SnS2, sheet, two layers, parallel, S over S by HSE06 hybrid DFT -> calculated energy band gap 2.3 eV
ScAg2Mg [#225] by DFT (PBEsol) -> calculated energy band gap 0.0 eV
TiS2, sheet, two layers, parallel, S over Ti by DFT-LDA -> calculated energy band gap 0.0 eV
WMoS2TeSe [P3m1], 1 + 1 superlattice by GW (G₀W₀@LDA) (remark: doubtful) -> calculated energy band gap 1.0 eV
Ga6P5As [#8] by DFT (PBE) -> calculated energy band gap 1.5 eV
SiGeC6 [#115], (1+1) SL by DFT (PBE) -> calculated energy band gap 1.3 eV
BaSrMn2O6 [#187], (1+1) SL by HSE06 hybrid DFT -> calculated energy band gap 2.7 eV
SnMgGe2N4 [#8] by HSE06@PBE -> calculated energy band gap 1.6 eV
cubic perovskite BaTiO3 by DFT (PBEsol) -> calculated energy band gap 1.8 eV [observed: band gap 3.41 eV (thermal gap from high-temperature equilibrium conductivity (above 600 C), conductivity minimum vs PO2)]
InSe, free-standing 2D crystal, parallel bilayer, Se-on-Se stacking by r²SCAN+rVV10 -> calculated energy band gap 1.7 eV
GeSe2, free-standing 2D crystal, parallel-stacked bilayer with Se directly above non-interfacial Se by PBE+D3(BJ) -> calculated energy band gap 0.0 eV
InScN2 [#156] by PBE0 -> calculated energy band gap 3.2 eV
CuPt-ordered In2AsSb by HSE06 hybrid DFT -> calculated energy band gap 0.0 eV [observed: InAs0.50Sb0.50 (alloy, zinc blende, F-43m): band gap 0.11 eV (film, 5 K, magneto-infrared transmission)]
Hg2Zn2TeSSe2 [#160], (2+2) SL by PBE+D4 -> calculated energy band gap 0.0 eV
Sn2S3Se [#156] by PBE0 -> calculated energy band gap 1.9 eV
Cd2MnNiO4 [#156], (1+1) SL by HSE06 hybrid DFT (remark: not the ground state) -> calculated energy band gap 0.0 eV